Simulation summary

[MACE-MPA-0 (machine-learned potential)] W4Mo3N7 [P-6m2]: elastic modulus C44 = 189.5 GPa, Poisson's ratio (Hill) = 0.301
[SevenNet-0 (machine-learned potential)] PbSc2SnO6 [R3]: elastic modulus C44 = 47.91 GPa, ω_max(Γ) of the simulation cell = 624.5 cm-1, Poisson's ratio (Hill) = 0.327, isotropic aggregate V_P = 5.669 km/s, v_t (polycrystal) = 2.875 km/s, Debye temperature (elastic) = 403.0 K
[PET-OMat-S (machine-learned potential)] Hf2RuNi [P4/mmm]: elastic modulus C44 = 58.58 GPa
[PET-MAD-S 1.6 (machine-learned potential)] ordered W0.5Mo0.5N [P63/mmc]: elastic modulus C44 = 163.3 GPa
[PET-OMat-S (machine-learned potential)] In2Te5 (indium telluride) [I4/m]: elastic modulus C44 = 16.22 GPa, ω_max(Γ) of the simulation cell = 178.7 cm-1, Poisson's ratio (Hill) = 0.138, isotropic aggregate V_P = 2.470 km/s, v_t (polycrystal) = 1.601 km/s, Debye temperature (elastic) = 157.0 K
[MACE-MPA-0 (machine-learned potential)] Zn2SnSiO6 [R-3]: elastic modulus C44 = 13.86 GPa, ω_max(Γ) of the simulation cell = 729.8 cm-1, Poisson's ratio (Hill) = 0.400, isotropic aggregate V_P = 5.914 km/s, v_t (polycrystal) = 2.412 km/s, Debye temperature (elastic) = 369.4 K
[SevenNet-0 (machine-learned potential)] RuCoSi2 (ruthenium cobalt silicide) [P4/mmm]: elastic modulus C44 = 47.56 GPa, Poisson's ratio (Hill) = 0.402, isotropic aggregate V_P = 5.903 km/s, v_t (polycrystal) = 2.394 km/s, Debye temperature (elastic) = 354.1 K
[PET-OMat-S (machine-learned potential)] Si5GeSn4 [R3m]: elastic modulus C44 = 32.67 GPa, Poisson's ratio (Hill) = 0.229, Vickers hardness predicted by an empirical model = 5.491 GPa
[MACE-MPA-0 (machine-learned potential)] Cd4YSbS2O2 [P4/mmm]: elastic modulus C44 = 10.45 GPa, ω_max(Γ) of the simulation cell = 357.6 cm-1
[SevenNet-l3i5 (machine-learned potential)] InAl2GaO6 (indium aluminum gallium oxide) [R3]: elastic modulus C44 = 87.29 GPa, ω_max(Γ) of the simulation cell = 681.1 cm-1, ΔE_mix vs. R3 InAl3O6 and R3 InGa3O6 = 1.565 meV per atom, Poisson's ratio (Hill) = 0.282, isotropic aggregate V_P = 7.645 km/s, v_t (polycrystal) = 4.214 km/s
[PET-MAD-S 1.6+D3(BJ) (machine-learned potential)] ordered GaTe0.5Se0.5 [P63mc]: elastic modulus C44 = 9.69 GPa, Poisson's ratio (Hill) = 0.239
[PET-OMAD-S (machine-learned potential)] AlInNSb [R3m]: elastic modulus C44 = 24.22 GPa, Poisson's ratio (Hill) = 0.349, isotropic aggregate V_P = 4.348 km/s, v_t (polycrystal) = 2.092 km/s, Debye temperature (elastic) = 252.4 K
[MACE-MPA-0 (machine-learned potential)] Zr2VN3 (zirconium vanadium nitride) [P-3m1]: elastic modulus C44 = 129.8 GPa
[SevenNet-l3i5 (machine-learned potential)] ScNbC2 [R-3m]: elastic modulus C44 = 146.2 GPa
[DFT-PBE] wurtzite InN [P63mc] (remark: doubtful): elastic modulus C44 = 45.01 GPa, Poisson's ratio (Hill) = 0.317, isotropic aggregate V_P = 5.337 km/s, v_t (polycrystal) = 2.765 km/s, Debye temperature (elastic) = 365.2 K [measured: Debye temperature = 660 K (wurtzite, calorimetric, calorimetry); InN (P63mc): C44 = 55 GPa (film, grazing-incidence inelastic x-ray scattering)]
[PET-OMAD-S (machine-learned potential)] ordered AlAs0.25Sb0.75 [R3m]: elastic modulus C44 = 25.82 GPa, Poisson's ratio (Hill) = 0.272, Vickers hardness predicted by an empirical model = 4.390 GPa, isotropic aggregate V_P = 4.734 km/s, v_t (polycrystal) = 2.652 km/s, Debye temperature (elastic) = 291.1 K